compound & space group & system & lab value & method & remark & result \\
\hline
Al2AsSb & R3m & +1% uniaxial strain along [11-20] & - & DFT (PBEsol) & - & E(ε) − E(0) 0.678 meV per atom; uniaxial stress σ (positive in tension) 0.852 GPa \\
B4 magnesium oxide & - & shear strain of +2.25% between the [1$\bar{1}$00] and [11$\bar{2}$0] directions & - & rigid-ion Morse (force field) & - & lowest optical-branch frequency at the BZ center (negative for an imaginary mode) 156.5 cm-1 \\
ordered In$_{0.5}$Ga$_{1.5}$O$_3$ & Cm, No. 8 & (100) in-plane biaxial strain of -1.6% & In0.5Ga1.5O3 (alloy, monoclinic beta-Ga2O3 type (dominant), C2/m): band gap = 4.55 eV (film) & HSE06@PBE & - & theoretical smallest valence-to-conduction band gap at the same k-point 3.539 eV \\
BGaP$_2$ & P3m1, No. 156 & (0001) in-plane biaxial strain of -1% & - & DFT (PBEsol) & - & lowest optical-branch frequency at the BZ center (negative for an imaginary mode) 113.3 cm-1 \\
ZnSnO$_3$ (zinc metastannate) & R3c, No. 161 & - & - & TASK & - & hole effective mass (harmonic mean over directions) 2.292 m₀ \\
AlO$_4$ScZn & R3m, No. 160 & (0001) in-plane biaxial strain of -1% & - & MACE-MPA-0 (machine-learned potential) & - & volume per atom 11.0 Å^3/atom \\
ordered BeCdSe$_{1.5}$Te$_{0.5}$ & P3m1, No. 156 & - & - & DFT (PBEsol) & doubtful & ε$_∞$ (isotropic average) 7.226; long-wavelength index of refraction (isotropic average) 2.688 \\
ordered GeS$_{0.25}$Se$_{0.5}$Te$_{0.25}$ & Cm, No. 8 & - & - & rVV10 & - & volume per atom 25.7 Å^3/atom \\
ordered Sn$_{0.5}$Ge$_{0.5}$STe$_{0.5}$Se$_{0.5}$ & - & 2D form, +3% in-plane uniaxial strain perpendicular to the shortest lattice vector & - & DFT (PBE) & - & mean density of states in a window of roughly ±0.2 eV centred on E$_F$ 0.265 states/eV per atom; E(ε) − E(0) 5.919 meV per atom; in-plane uniaxial stress (+ tensile, − compressive) 1.541 N/m \\
AgAlSSe & R3m, No. 160 & - & - & revPBE+D3(BJ) & - & volume per atom 22.7 Å^3/atom \\
ordered YSc$_{0.5}$In$_{0.5}$N$_2$ & Cmme, No. 67 & - & - & DFT (PBE) & - & volume per atom 13.6 Å^3/atom \\
ordered Sn$_{0.5}$Si$_{0.5}$O$_2$ & Pmn2$_1$, No. 31 & (001) in-plane biaxial strain of -1% & - & r2SCAN meta-GGA & - & theoretical band gap 2.57 eV \\
ordered Hf$_{0.5}$Ti$_{0.5}$O$_2$ & P$\bar{4}$m2, No. 115 & - & - & DFT (PBE) & - & lowest optical-branch frequency at the BZ center (negative for an imaginary mode) -127.9 cm-1 \\
Ag$_5$In$_4$Sn & Cm, No. 8 & - & - & rSCAN & doubtful: it includes the strain energy of another functional's geometry & E$_f$ 0.03 eV/atom \\
cubic perovskite strontium manganite & - & - & SrMnO3 (4-layer polytype, P63/mmc): bulk modulus = 115.6 GPa (powder, synchrotron XRD in diamond anvil cell) & PET-OMat-S (machine-learned potential) & - & bulk modulus K 122 GPa \\
F$_4$KLiMn & P6$_3$, No. 173 & - & - & PBE+U & - & largest single-site spin moment (m$_{max}$) 4.620 μ_B \\
Mo$_2$S$_8$WZr & Pmm2, No. 25 & [100] axis strained uniaxially by -1% & - & optB88-vdW & doubtful: the average over energy may be far from the value at the Fermi level itself, and can even change the other way & mean density of states in a window of roughly ±0.4 eV centred on E$_F$ 0.304 states/eV per atom \\
Re & P63/mmc & +3% uniaxial strain along [0001], other dimensions held & - & DFT (PBE) & - & lowest optical-branch frequency at the BZ center (negative for an imaginary mode) 80.70 cm-1 \\
BaTiO3 & Amm2 & - & volume = 12.85 Å³/atom (diffraction) & DFT (PBE) & - & volume per atom 13.7 Å^3/atom \\
BiFe & Cmcm, No. 63 & - & - & DFT (PBEsol) & not the ground state & magnetic moment per atom 0.00 μB/atom \\
Cr$_2$I$_2$OSe & Pmm2, No. 25 & - & - & r2SCAN+rVV10 & - & magnetic moment per atom 1.00 μB/atom \\
OPb$_6$Te$_5$ & C2/m, No. 12 & biaxially strained by +2.4% in the (001) plane, cell otherwise fixed & - & PET-OMat-S (machine-learned potential) & - & E(ε) − E(0) 5.233 meV per atom; average of the two in-plane principal stresses (tension taken as positive) 0.958 GPa \\
O$_6$SrTi$_2$Zr & P4/mmm, No. 123 & - & - & r2SCAN meta-GGA & - & mean density of states in a window of roughly ±0.2 eV centred on E$_F$ 0.486 states/eV per atom \\
C$_3$Mo$_2$Nb$_3$Zr & P3m1, No. 156 & - & - & r2SCAN meta-GGA & - & theoretical band gap 0.00 eV \\